Calculated properties

Crystal, Symmetry, Case, Method, Remark, Result, experiment
C14H12F4I2N2, "P21/c, no. 14", -, r2SCAN+D3(BJ), -, volume per atom 12 Å3/atom, "volume = 12.43 Å³/atom (123 K, diffraction)"
CsRb3P2Br10, Pmm2, at 1.5 GPa, hybrid DFT (HSE06), doubtful, average electron effective mass 0.55 m_0, -
Ti8Co7Ir, "I4/mmm, no. 139", external pressure of 12 GPa, DFT (r2SCAN), -, density of electronic states g(E) within roughly 0.4 eV on either side of the Fermi level 0.645 states/eV per atom; electron spin polarization in an energy window around EF 65.41 %; max. atomic spin moment ms 1.387 μ_B, -
MgV2P2O10, C2/m, +1% uniaxial strain along [010], PET-OMat-S (machine-learned potential), -, volume per atom 12 Å3/atom, -
TaTiNb5Pd, "Immm, no. 71", -2.4% strain applied along the [100] axis, DFT (r2SCAN), -, density of electronic states g(E) within roughly 0.2 eV on either side of the Fermi level 1.219 states/eV per atom; ΔE vs. the undeformed cell 3.493 meV atom⁻¹; uniaxial stress (tension positive) -2.849 GPa, -
Ag2YGaGeO6, C2, -, MACE-MPA-0 (machine-learned potential), -, B0 90 GPa, -
Fe5Co2Ni, "I4/mmm, no. 139", under biaxial strain of +2% in the (001) plane, DFT (r2SCAN), doubtful, ΔE vs. the undeformed cell 7.220 meV atom⁻¹, -
ZnAg2Mn2O6, "R-3, no. 148", -, hybrid DFT (HSE06), -, volume per atom 12 Å3/atom, -
C3H4I2O2, P21/c, at 0.5 GPa, DD-RSH-CAM, -, calculated lowest direct bandgap 5.468 eV, -
Zr3HfSb2As2, "P-6m2, no. 187", -, SevenNet-0 (machine-learned potential), -, GH 25.55 GPa; VRH-averaged elastic modulus E 70.37 GPa; C11 108.5 GPa; C12 77.33 GPa; C13 94.01 GPa; C33 136.8 GPa, -
Si2CGe, Pmc21, -1% biaxial strain in the (100) plane, SCAN, -, density of electronic states g(E) within roughly 0.2 eV on either side of the Fermi level 0.056 states/eV per atom, -
Cr2Ru3Al, "P4/mmm, no. 123", -, SevenNet-0 (machine-learned potential), -, volume per atom 13 Å3/atom, -